Computed values

Formula  Space group  Theory  V/N [Å³ per atom]  measured
Hf3Au2  I4/mmm  PET-OMAD-S (machine-learned potential)  19  -
chromium(II) selenide  P63/mmc  HSE06  19  volume 17.97 Å³/atom (diffraction)